LDA predicts that hexagonal SnNi3 (+1.6% (10-10) biaxial strain) has a lowest optical-branch frequency at the BZ center (negative for an imaginary mode) of 101.1 cm-1.
HSE predicts that MoNb3C2N2 (space group P4/mmm) has an E_f of -0.6 eV per atom.
HSE predicts that Ca4Cd (space group P-1) has a calculated E_gap of 0.0 eV.
r²SCAN predicts that tetragonal AlMn3Cr2 (space group P4/mmm, no. 123) (at p = 5 GPa) has a V/N of 11 A^3/atom.
LDA predicts that tetragonal PtBa2H4 (space group I4/mmm, no. 139) has an E_f of -0.7 eV per atom.
r²SCAN predicts that cubic ScY3P4 (space group Pm-3m, no. 221) has a shear modulus (VRH average) of 64.96 GPa, a polycrystalline Young's modulus (Hill) of 157.7 GPa, a max. Γ phonon freq. (computed cell) of 303.8 cm-1, a mixing energy relative to ScP and YP in the Fm-3m structure of 36.53 meV per atom, a polycrystalline Poisson's ratio ν (Hill average) of 0.213 and a longitudinal acoustic velocity (polycrystalline average) of 6.586 km/s.
GGA-PBEsol gives monoclinic ordered In0.5Ga0.5Y2N3 (space group Cm, no. 8) an E_f of -1.1 eV per atom.
r²SCAN+D3(BJ) gives tetragonal YLaO2F2 (space group P4mm, no. 99) (remark: doubtful: the cell and its end members may not have kept one structure) a mixing energy relative to YOF and LaOF in the P4/nmm structure of 28.13 meV per atom.
In experiments on BaZrN2 (P4/nmm), the smallest direct gap is 1.99 eV (298 K, diffuse reflectance). BLYP predicts that BaZrN2 (space group P4/nmm) has a calculated Eg (direct) of 1.228 eV.
HSE gives CoN (space group F-43m) a density of states within about 0.2 eV of the Fermi energy of 0.592 states/eV per atom and an average vF of 5.862 10⁵ m/s.
GGA-PBEsol gives trigonal PbSrLi2P2 (space group P-3m1, no. 164) (remark: doubtful: the gap is so narrow that the bands may be inverted) a conduction-band effective mass of 0.19 m0.
GGA-PBEsol predicts that trigonal Al2CaC2 (space group P-3m1, no. 164) has a V/N of 13 A^3/atom.
LDA predicts that cubic Al2RuTi (space group F-43m, no. 216) (biaxially strained by +2.4% in the (001) plane, cell otherwise fixed) has a calculated E_gap of 0.4 eV.
PET-MAD-S 1.6+D3(BJ) (machine-learned potential) predicts that tetragonal ZnAt2 (space group P42/nmc, no. 137) has a K0 of 21 GPa.
r²SCAN gives orthorhombic MgCa2Te2S (space group Immm, no. 71) (remark: doubtful: the cell and its end members may not have kept one structure) a mixing energy relative to Ca2MgS3 and Ca2MgTe3 in the Immm structure of 43.66 meV per atom.
In the lab, unstrained AlN (wurtzite, P63mc) shows a refractive index of 2.1 (at 555 nm, 300 K). HSE06+BSE gives AlN (space group P42/mnm) (-3% uniaxial strain along [110]) an index of refraction at 589 nm (excitons included) of 2.171.
MACE-MPA-0 (machine-learned potential) gives YTi2Al6 (space group P6/mmm) a K0 of 86 GPa.
GGA-PBEsol gives monoclinic CuSeO3 (space group P21/m, no. 11) a crystallographic density Dx of 5.632 g/cm3, a mean nearest-neighbour distance of 1.870 angstrom, a unit cell dimension a of 5.065 angstrom, a b of 7.376 angstrom, a c of 6.091 angstrom and a conventional-cell β of 99.09 degrees.
WC gives Y2SiGe (space group Amm2) a density of states within about 0.4 eV of the Fermi energy of 0.532 states/eV per atom.
GGA-PBEsol gives trigonal MgCa2Te3 (space group P-3m1, no. 164) a conduction-band effective mass of 0.37 m0.
GGA-PBEsol gives trigonal LuLaO3 (space group P3m1, no. 156) (remark: without LO-TO splitting) a highest phonon wavenumber at q = 0 (without LO–TO splitting) of 516 cm-1.
MACE-MPA-0 (machine-learned potential) predicts that monoclinic SiO2 (space group Cc, no. 9) (biaxially strained by +1.6% in the (010) plane, cell otherwise fixed) has a strain energy per atom of 2.239 meV per atom and a ⟨σ∥⟩ (tension positive) of 1.424 GPa.
LDA predicts that trigonal ordered In0.25Ga0.75P0.75Sb0.25 (space group P3m1, no. 156) has a V/N of 23 A^3/atom.
r²SCAN predicts that tetragonal PbNa2OTe (space group P4/mmm, no. 123) has a strong optical absorption onset E_onset at 10 μm⁻¹ of 1.024 eV, a reflectivity at 589 nm of 37.31 %, a refractive index n (λ = 589 nm) of 3.799, an Im(ñ) at 589 nm of 1.099, a refractive index n (λ = 193 nm) of 1.618 and an Im(ñ) at 193 nm of 1.326.